At the G0W0 with spin-orbit coupling level, tetragonal BaH(OH) in P4/nmm shows a computed band gap of 5.04 eV. At the PBE0 level, CaGe(PO4)2 in C2/c shows a computed band gap of 7.22 eV. According to HSE06, diamond-cubic Ge in Fd-3m has a computed band gap of 0.72 eV. At the r²SCAN+rVV10 level, tetragonal Rb7O2Br3 in I4/mmm shows a computed band gap of 0.81 eV. At the HSE06 level, triclinic K2SnO2 in P-1 shows a computed band gap of 2.22 eV. At the DD-RSH-CAM with spin-orbit coupling level, tetragonal Al2TeS2 in I41md shows a computed band gap of 4.01 eV. At the r2SCAN level, cubic SrIrP in P213 shows a computed band gap of 0.00 eV. According to optB88-vdW, Ta2NbSe2S4 in Cm has a computed band gap of 0.00 eV. According to DD-RSH-CAM with spin-orbit coupling, tetragonal MgGa2GeN4 in I-42m has a computed band gap of 3.90 eV. According to r²SCANh, rhombohedral LaPaSe4 in R-3m has a computed band gap of 2.15 eV. In experiments on Li2ZnSnS4 (Pc), the band gap is 2.87 eV (powder, diffuse reflectance). According to r2SCAN, wurtz-kesterite Li2ZnSnS4 has a computed band gap of 2.72 eV. According to HSE06, monoclinic Zn2Sn2Sb3P in C2 has a computed band gap of 0.57 eV. Measurements on Ba3Y4O9 (R3) find a band gap of 5.59 eV (powder, diffuse reflectance). At the an optimally tuned hybrid with spin-orbit coupling level, rhombohedral Ba3Y4O9 in R32 shows a computed band gap of 5.55 eV. At the r²SCAN+U level, Ni(BF4)F in C2/c shows a computed band gap of 4.55 eV. At the HSE06 level, tetragonal Na2HgSnS4 in I-4 shows a computed band gap of 2.63 eV. At the HSE06 level, orthorhombic Al5P3Se3 in Pmm2 shows a computed band gap of 1.67 eV. Experiment gives GeSe (Pnma) a band gap of 1.0 eV (single crystal, optical absorption). At the DD-RSH-CAM with spin-orbit coupling level, alpha-GeSe in Pnma shows a computed band gap of 1.29 eV. According to G0W0 with spin-orbit coupling, BaY2O4 in Pnma has a computed band gap of 5.48 eV. Measurements on BaSrZnWO6 (Fm-3m) find a band gap of 3.5 eV (powder, 295 K, diffuse reflectance). At the r2SCAN level, BaSrZnWO6 in F-43m shows a computed band gap of 3.39 eV. At the r2SCAN level, orthorhombic Pr2Pd3Ge5 in Ibam (remark: 4f levels left out) shows a computed band gap of 0.00 eV. According to GW (G₀W₀@HSE06), tetragonal SnGe2O6 in P42/mnm (start: HSE06) has a computed band gap of 4.40 eV. At the r²SCAN+rVV10 level, tetragonal CaZnSn2As4 in I-4 shows a computed band gap of 0.53 eV. According to HSE06, orthorhombic La3NTe3 in Pnma has a computed band gap of 1.35 eV. Experimentally, Mg2SiO4 (Pnma) has a band gap of 8.8 eV (forsterite, olivine, approximate). According to an optimally tuned hybrid, forsterite (Mg2SiO4) has a computed band gap of 8.71 eV.